## tetragonal Ag2 Co1 Sn1 Te4 (I-42m, no. 121)
PBEsol+DMFT results
remark: not the ground state
largest paramagnetic-state d-shell local moment at long times: 1.869 μB
largest instantaneous d-shell magnetic moment: 2.015 μB

## cubic Ga3 Sc1 (Fm-3m, no. 225)
HSE06 results
average volume per atom: 18.6 Å3/atom
measured: Ga3 Sc1 (Pm-3m): volume 17.17 Å³/atom (diffraction)